Compound & Symmetry & Theory & Remark & E_f [eV per atom] & lab value \\
\hline
Ba3SiO5 & I4/mcm, tetragonal & GGA-PBEsol & - & -2.98 & - \\
ordered Ta0.5Nb0.5As1.5P0.5 & Cm, monoclinic & r²SCAN & doubtful: it includes the strain energy of another functional's geometry & -0.62 & - \\
ordered In0.5Al1.5NAs & Pm, monoclinic & PET-MAD-S 1.6 (machine-learned potential) & - & -0.55 & - \\
ordered In0.5Ga0.5P & P3m1, trigonal & MACE-MPA-0 (machine-learned potential) & - & -0.29 & - \\
Ni2HfSi2 & I4/mmm, tetragonal & GGA-PBEsol & - & -0.83 & - \\
PtTe & R-3m, rhombohedral & WC & doubtful: it includes the strain energy of another functional's geometry & -0.19 & - \\
ordered K2Se0.25S0.75 & Pm-3m, cubic & GGA-PBE & - & -1.07 & - \\
β-Si3N4 & - & LDA & doubtful: it includes the strain energy of another functional's geometry & -1.52 & formation enthalpy = -828 kJ/mol (powder, 298.15 K, fluorine combustion calorimetry) \\
KHg2 & Imma & GGA-PBEsol & - & -0.27 & formation enthalpy = -18.5 kcal/mol (orthorhombic, 298 K) \\
Al2NP & P3m1, trigonal & PET-OMat-S (machine-learned potential) & - & -0.71 & - \\
ordered MgCrPBr0.25Cl0.75 & Imm2, orthorhombic & SevenNet-l3i5 (machine-learned potential) & - & -0.45 & - \\
LiAg2Cd & Fm-3m & revPBE+D3(BJ) & doubtful: it includes the strain energy of another functional's geometry & -0.16 & - \\